Computed values

| compound | symmetry | system | functional | remark | result | experimental value |
|---|---|---|---|---|---|---|
| MoGeSi | I4mm | - | r2SCAN | - | lowest zone-centre optic mode frequency (negative when imaginary) 199.5 cm-1 | - |
| Ge2CO6 | C222 | lattice fixed to that of Si2CO6 | PBEsol | - | effective mass of electrons 0.52 mₑ | - |
| CaSr4 | R-3m | - | PBEsol | - | E_f 0.01 eV per atom | - |
| PtNiAlAs | Pmn21 | (001) biaxial strain, ε = +0.75% | PET-MAD-S 1.6 (machine-learned potential) | - | mean atomic volume 14.8 Å3/atom | - |
| SiZrO4 | R-3m | - | r2SCAN | doubtful: it includes the strain energy of another functional's geometry | E_f -2.64 eV per atom | SiZrO4 (I41/amd): formation enthalpy = -2035 kJ/mol (powder, 298 K, oxide melt solution calorimetry) |
| CuCrP2S6 | C2 | - | rev-vdW-DF2 | - | highest spin moment of any atom 2.797 μB | - |
| MnFeNi | Imm2 | +2.4% (001) biaxial strain, out-of-plane dimension fixed | PBEsol | doubtful | nearest-neighbor distance averaged over all atoms 2.405 angstrom; minimum first-shell distance around Mn 2.401 angstrom; distance from Mn to its farthest first-shell neighbor 2.490 angstrom | - |
| SnSi4Ge5 | I-4 | +0.8% uniaxial strain along [001] | PBEsol | - | effective mass of electrons 0.26 mₑ | - |